{"compound": "silicon dioxide", "space_group": "#20", "system": "+2.4% shear deformation between [100] and [010]", "method": "TASK", "computed smallest direct gap [eV]": 8.754, "experiment": "unstrained SiO2 (P42/mnm): optical gap 8.75 eV (single crystal, 290 K, optical absorption threshold)"}
{"compound": "VSi", "space_group": "#198", "system": "constrained to the CrSi lattice", "method": "DFT-PBEsol", "computed electronic band gap [eV]": 0.00}